First-principles data

[PET-OMAD-S (machine-learned potential)] dinickel boride in I4/mcm, no. 140, under biaxial strain of +1% in the (100) plane: average volume per atom = 8.6 Å³/atom; vs observed: unstrained Ni2B (I4/mcm): volume = 8.82 Å³/atom (diffraction)
[PET-OMat-S+D3(BJ) (machine-learned potential)] ordered Ga0.2Al0.8P in Imm2, no. 44, -0.5% uniaxial deformation along [010]: average volume per atom = 20.2 Å³/atom
[PBEsol] Cd3In2GeO8 in Cm, no. 8: average volume per atom = 13.6 Å³/atom
[PET-OMat-S (machine-learned potential)] PtAg2Cu3 in P4mm, no. 99: average volume per atom = 14.4 Å³/atom
[PBEsol] NaTiNBr in R3m, no. 160, under biaxial strain of +1.5% in the (0001) plane: average volume per atom = 16.2 Å³/atom
[r²SCAN] Ge3SiO8 in Cmmm, +1% biaxial strain in the (100) plane: average volume per atom = 9.1 Å³/atom
[PBEsol] NiMg in Pm-3m, no. 221: average volume per atom = 13.6 Å³/atom
[PW91] TiFe in Pm-3m, at 8 GPa: average volume per atom = 12.4 Å³/atom; vs observed: TiFe (Pm-3m) at ambient pressure: volume = 13.18 Å³/atom (diffraction)
[MACE-MPA-0 (machine-learned potential)] MgZn4O5 in I-4, -1% biaxial strain in the (001) plane: average volume per atom = 12.3 Å³/atom
[LDA] Nb2Si3C5 in R3m, no. 160, under 2 GPa pressure: average volume per atom = 11.5 Å³/atom
[PET-MAD-S 1.6 (machine-learned potential)] eta-AuSn4 in Ccce: average volume per atom = 25.6 Å³/atom; vs observed: AuSn4 (Aea2): volume = 24.84 Å³/atom (diffraction)
[PET-OMat-S (machine-learned potential)] ordered CdS0.75Se0.25 in Pm, no. 6: average volume per atom = 27.1 Å³/atom